PBEsol run on Sn2Ge2SSe3 in R-3m, +1.6% biaxial strain in the (0001) plane finished: lattice parameter a = 4.078 Å, c = 39.10 Å, ρ = 5.763 g cm⁻³, average nearest-neighbour interatomic distance = 2.840 Å, shortest Se nearest-neighbour distance = 2.817 Å, largest Se–ligand distance in the first coordination shell = 2.956 Å
PBEsol run on ordered Sc0.5Al0.5N in No. 12, biaxially strained by +1% in the (001) plane finished: lattice parameter a = 10.13 Å, cell length b = 3.055 Å, c = 5.239 Å, ρ = 4.155 g cm⁻³, average nearest-neighbour interatomic distance = 2.101 Å, shortest Sc nearest-neighbour distance = 2.122 Å
PBE run on Er3Ni6Ga2 intermetallic in No. 229 finished: lattice parameter a = 8.834 Å
r2SCAN run on MgPbSSe in No. 123 finished: atomic volume = 24.2 A^3/atom
PBEsol run on YInGa2O6 (yttrium indium gallium oxide) in No. 164 finished: CBM effective mass = 0.29 m0
PBEsol run on ordered ZnS0.5Se0.5 in No. 115, biaxially strained by +1% in the (001) plane finished: strain energy per atom = 1.120 meV atom⁻¹, average in-plane stress (tensile positive) = 0.806 GPa
SevenNet-l3i5 (machine-learned potential) run on Cs2CaSnBr6 (cesium calcium tin bromide) in No. 123, at 0.5 GPa finished: atomic volume = 38.9 A^3/atom
LAK run on Au5Sb (gold antimonide) in No. 155, under biaxial strain of +1.6% in the (0001) plane, other dimensions fixed finished: density of electronic states g(E) within roughly 0.2 eV on either side of the Fermi level = 0.248 states/eV per atom
EAM (force field) run on CoCu3Al3 intermetallic in No. 160, biaxially strained by -1.2% in the (0001) plane (remark: doubtful: it relaxed to a cell whose proportions differ from the given one's by over 8%) finished: strain energy per atom = 1.986 meV atom⁻¹, average in-plane stress (tensile positive) = -1.929 GPa
PET-OMat-S (machine-learned potential) run on Ba2ZrSnO6 in P4/mmm, P4/mmm order with 33% unlike pairs finished: atomic volume = 14.9 A^3/atom
PBE run on BaCa2F6 (barium calcium fluoride) in No. 164, ordered P3m1 structure with 33% unlike-atom pairs finished: computed energy gap = 6.81 eV
GW (G0W0 from PBE) run on AlBNP in P3m1 finished: computed energy gap = 2.12 eV
MACE-MPA-0 (machine-learned potential) run on ZrTa2C2Si in P-3m1 finished: lowest zone-centre optic mode frequency (negative when imaginary) = 71.38 cm⁻¹
PBE run on RuNiCu intermetallic in No. 156 finished: ΔEf = 0.17 eV per atom
PBEsol run on CsRbO in F-43m finished: ΔEf = -0.99 eV per atom
PBEsol run on CsHg4As3 (cesium mercury arsenide) in No. 123 finished: density of electronic states g(E) within roughly 0.2 eV on either side of the Fermi level = 0.350 states/eV per atom
PBEsol run on ThGa intermetallic in No. 62 finished: ΔEf = -0.54 eV per atom
PBEsol run on cubic perovskite barium titanium oxide, uniaxial strain ∥ [110]: +0.5% (remark: without LO-TO splitting) finished: highest-frequency Γ mode without LO–TO splitting = 467 cm⁻¹; vs measured: unstrained BaTiO3 (P4mm): highest zone-centre phonon 515 cm⁻¹ (single crystal, Raman)
PBEsol run on In2CuSn intermetallic in No. 12, at 1 GPa finished: lattice parameter a = 5.680 Å, cell length b = 3.312 Å, c = 9.467 Å, ρ = 7.980 g cm⁻³, average nearest-neighbour interatomic distance = 2.788 Å, shortest Cu nearest-neighbour distance = 2.668 Å
SevenNet-l3i5 (machine-learned potential) run on HfSiO4 (hafnium(IV) silicate) in No. 115 (remark: without LO-TO splitting) finished: highest-frequency Γ mode without LO–TO splitting = 774 cm⁻¹; vs measured: HfSiO4 (I41/amd): highest zone-centre phonon 1022 cm⁻¹ (powder, Raman spectroscopy)
PET-OMAD-S (machine-learned potential) run on PbSn4Te5 (lead tin telluride) in No. 139 finished: atomic volume = 31.5 A^3/atom
rSCAN run on MoReTe4 (molybdenum rhenium telluride) in No. 187 finished: magnetization M = 0.16 μ_B/atom
PBE run on wurtzite AlAs in P63mc, +3.6% biaxial strain in the (10-10) plane finished: computed smallest valence-to-conduction band gap at the same k-point = 1.082 eV; vs measured: unstrained AlAs (zincblende, F-43m): smallest direct gap 3.14 eV (300 K, transmission)
r2SCAN run on NbVO5 (niobium vanadium oxide) in No. 31 finished: largest Nb–ligand distance in the first coordination shell = 1.948 Å
r2SCAN run on orthorhombic chromium(III) vanadate in No. 63 (remark: not the ground state; doubtful) finished: directional harmonic mean hole mass ⟨1/mh*⟩⁻¹ = 2.132 m0
GW (G0W0 from PBE) run on h-magnesium monoxide, biaxially strained by -1.6% in the (11-20) plane finished: computed energy gap = 5.60 eV; vs measured: unstrained MgO (phase not stated): band gap 7.8 eV (bulk value, approximate)
EAM (force field) run on CoMo intermetallic in No. 221 (remark: not the ground state) finished: atomic volume = 13.7 A^3/atom
PBEsol run on ordered Sn0.5Ge0.5S in No. 123 finished: lowest zone-centre optic mode frequency (negative when imaginary) = -153.9 cm⁻¹
LDA run on ordered TiSi0.5Ge0.5 in No. 187, biaxially strained by +1% in the (11-20) plane (remark: doubtful) finished: density of electronic states g(E) within roughly 0.2 eV on either side of the Fermi level = 0.535 states/eV per atom
r2SCAN run on PtSn4 intermetallic in No. 68 (remark: doubtful: it includes the strain energy of another functional's geometry) finished: ΔEf = -0.23 eV per atom
r2SCAN run on ZnS in P3m1 finished: directional harmonic mean hole mass ⟨1/mh*⟩⁻¹ = 0.419 m0; vs measured: ZnS (phase not stated): hole mass 0.57 m_e (weighted average)
HSE06@PBE run on ordered GaTe0.25Se0.75 in No. 156, uniaxial strain ∥ [1-100]: -1.5% finished: computed energy gap = 1.20 eV